Computed values

MACE-MPA-0 (machine-learned potential) run on La2CdSi (space group Amm2) finished: shear modulus (Hill average) = 21.62 GPa, Young's modulus (Hill average) = 55.88 GPa, Poisson's ratio (Hill average) = 0.292, longitudinal speed of sound in a polycrystal = 3.506 km/s, transverse speed of sound in a polycrystal = 1.899 km/s, elastic Debye temperature = 205.4 K
PBEsol+U run on Cr2O3 (space group R-3c), neutral O interstitial, 40-atom cell finished: net spin moment of the cell = 0.001 μB, largest spin moment on one atom = 2.854 μB
HSEsol run on herzenbergite (SnS), Ga-on-Sn substitution, x_Ga = 12.5% (remark: doubtful) finished: net spin moment of the cell = 0.500 μB, largest spin moment on one atom = 0.165 μB
HSE06@PBE run on ordered Ga0.8Al0.2As (space group Cm), (11-20) face, 6.0 Å thick film finished: ionization energy = 5.46 eV
GGA-PBE run on LaCuSbO (space group P4/nmm) finished: volume = 20.9 Å³/atom
GGA-PBE run on WSiC2 (space group R3m), (11-20) face, 7.8 Å thick film finished: mean distance to the nearest neighbour = 1.897 Å, distance between the film's outermost nuclei = 6.529 Å, shortest distance between two atoms = 1.807 Å
r2SCAN+rVV10 run on β-ZrI2, nanosheet, 2L finished: cleavage energy = 0.24 J/m2
GGA-PBEsol run on Tl2BiSbSe4 (space group C2/m) finished: shear modulus (Hill average) = 23.47 GPa, Young's modulus (Hill average) = 59.69 GPa, Poisson's ratio (Hill average) = 0.272, longitudinal speed of sound in a polycrystal = 3.101 km/s, transverse speed of sound in a polycrystal = 1.736 km/s, elastic Debye temperature = 189.1 K
LAK run on ordered InSe0.75S0.25, nanosheet (remark: doubtful: it includes the strain energy of another functional's geometry) finished: energy of formation = -0.72 eV/atom
HSEsol run on B2NP (space group R3m), (11-20) face, 8.7 Å thick film finished: calculated band gap = 1.12 eV
MACE-MPA-0 (machine-learned potential) run on Lu2AlGaO6 (space group R3) finished: volume = 11.0 Å³/atom
MACE-MPA-0 (machine-learned potential) run on magnesium zirconium oxide (Mg2Zr3O8) (space group P63mc), Bi-on-Zr substitution, 1 out of 6 finished: substitution energy = 7.12 eV
GGA-PBE run on fluorite-type NiSi2, As-on-Si substitution, 1 out of 16 finished: density of states within about 0.4 eV of the Fermi level = 0.291 states/eV per atom
PET-OMat-S (machine-learned potential) run on PbSnSTe (space group R3m) finished: volume = 30.0 Å³/atom
GFN1-xTB (tight binding) run on Si2GeC (space group P-4m2) finished: volume = 16.3 Å³/atom
GGA-PBE run on Ga3P2As (space group I-4m2), (100) surface, 3.9 Å film finished: calculated smallest direct gap = 1.821 eV
SevenNet-l3i5 (machine-learned potential) run on rock-salt PbS, neutral O in an interstitial position, 32-atom cell, Pb-rich growth conditions finished: defect formation energy = -0.26 eV
PBE+D3 run on magnesium tin iodide (MgSnI6), nanosheet finished: ionization energy = 6.40 eV
vdW-DF-cx run on SiC7 (space group P-42m), neutral vacant Si site, biaxial ε_∥ = +0.8% on (001), 32 atoms/cell finished: net spin moment of the cell = 2 μB, largest spin moment on one atom = 0.260 μB
MACE-MPA-0 (machine-learned potential) run on ordered Hf0.75Ti0.25O2 (space group I-42m) finished: energy of formation = -3.56 eV/atom
GGA-PBEsol run on epsilon-Au3In, (1 0 0) face, 9.4 Å thick film finished: surface energy = 0.89 J/m2
PBE+D3(BJ) run on wurtzite BP, (11-20) face, 9.5 Å thick film finished: electron affinity = 4.32 eV
revPBE+D3 run on InSbSeTe2 (space group R3m), nanosheet, 1L (remark: doubtful: it includes the strain energy of another functional's geometry) finished: energy of formation = -0.22 eV/atom
LDA run on zinc-blende AlAs (space group F-43m) finished: volume = 22.5 Å³/atom; vs experimental value: volume 22.67 Å³/atom (diffraction)
SevenNet-l3i5 (machine-learned potential) run on CoNiGeSi (space group P21) (remark: without LO-TO splitting) finished: top optical phonon = 386 cm-1
PBE+D3(BJ) run on BiSbTe3 (space group P21/m) finished: volume = 32.6 Å³/atom
GGA-PBEsol run on ordered In0.5Ga0.5ScO3 (space group R3) finished: energy of formation = -2.68 eV/atom
LDA run on MgZnGeO4 (space group Imma) (remark: doubtful) finished: hole mass (harmonic mean over directions) = 1.300 m_e
GGA-PBEsol run on LiTaO3 (space group R-3c) finished: mean electronic relative permittivity = 5.475, long-wavelength refractive index (mean over directions) = 2.340, birefringence (extraordinary less ordinary index) = 0.106; vs experimental value: LiTaO3 (R3c): electronic permittivity 4.53 (single crystal, along c, 300 K, infrared reflectivity fit), refractive index 2.1834 (single crystal, at 600 nm), size of the birefringence 0.002 (stoichiometric, negative sign)
GGA-PBE run on Ga2PAs (space group C2/m), (100) surface, 13.1 Å film finished: ionization energy = 4.47 eV
GGA-PBE run on hafnium tantalum aluminum carbide (HfTaAlC) (space group P-3m1), N-on-C substitution (next to 6 Ta), 1 out of 8 finished: density of states within about 0.4 eV of the Fermi level = 0.328 states/eV per atom
LDA run on ordered Na0.75Li0.25F (space group Pm-3m) finished: mean electronic relative permittivity = 1.925, long-wavelength refractive index (mean over directions) = 1.387, birefringence (extraordinary less ordinary index) = 0.000